Calculated properties

Compound, Symmetry, Case, Functional, Remark, Result, expt.
Fe4PtPd, F-43m, spins parallel, AM05, -, density of states within about 0.2 eV of the Fermi energy 0.809 states/eV per atom; maximum site-projected spin moment 2.326 μ_B, -
FeCo4Ni8, C2/m, at a pressure of 2 GPa, HSE12, -, net magnetic moment μ 1.32 μB/atom, -
Cr8Co, I4/mmm, -, r2SCAN meta-GGA, -, a 8.468 Å; unit-cell parameter c 2.830 Å; volumetric mass density 7.773 g/cm^3; average nearest-neighbour interatomic distance 2.439 Å; minimum distance from Cr to its nearest neighbors 2.437 Å; largest Cr–ligand distance in the first coordination shell 2.466 Å, -
Sb2Se3, R-3m, at 2 GPa, DFT (PBEsol), doubtful, density of states within about 0.2 eV of the Fermi energy 0.433 states/eV per atom, -
2H-CuAlO2, -, -, r2SCAN+D3(BJ), doubtful, hole eff. mass (directional harmonic avg.) 4.925 m₀, "CuAlO2 (delafossite 3R, R-3m): hole mass 0.9 m_e (single crystal, in the basal plane, 300 K, ARPES)"
LiTiRhPb, F-43m, with the lattice vectors of LiZrRhPb, optB88-vdW, -, bulk elastic modulus 75 GPa, -
HfNb2Cr2N5, Imm2, -, DFT (PBEsol), -, ΔE_f -1.02 eV/atom, -
NiNb2O6, Cmmm, -, r2SCAN meta-GGA, not the ground state, volumetric mass density 5.564 g/cm^3; average nearest-neighbour interatomic distance 1.948 Å; a 6.579 Å; unit-cell edge length b 6.663 Å; unit-cell parameter c 9.272 Å; mean Nb-site bond distance (CN = 6) 1.994 Å, -
LiMgLa2Ru2Si4, C222, +1.5% biaxial strain in the (001) plane, HSE06 hybrid DFT, -, density of states within about 0.2 eV of the Fermi energy 0.547 states/eV per atom; strain energy E_s 4.600 meV atom⁻¹; mean in-plane stress (negative in compression) 2.648 GPa, -
HfV2SiC4, P3m1, at a pressure of 4 GPa, TM, -, density of states within about 0.2 eV of the Fermi energy 0.600 states/eV per atom, -
Zn3Hg3Se5Te, P3m1, -, MACE-MPA-0 (machine-learned potential), -, V/N 28.2 A^3/atom, -
Ag5SbO4S, P4/nmm, -, r2SCAN meta-GGA, -, V/N 17.0 A^3/atom, -
Cd2Ti2SnO8, C2/m, -, DFT (PBEsol), doubtful, hole eff. mass (directional harmonic avg.) 1.392 m₀, -
TiTaAl, P6_3/mmc, -, mBEEF, -, density of states within about 0.2 eV of the Fermi energy 0.390 states/eV per atom, -
Ti2Cu3, I4/mmm, -0.5% biaxial strain parallel to (001), DFT (PBEsol), -, out-of-plane strain normal to (001) 0.718 %, -
NaAu3ZrTe4, P-42m, -, DFT (PBEsol), without LO-TO splitting, maximum zone-center phonon frequency (no LO-TO splitting) 233 1/cm, -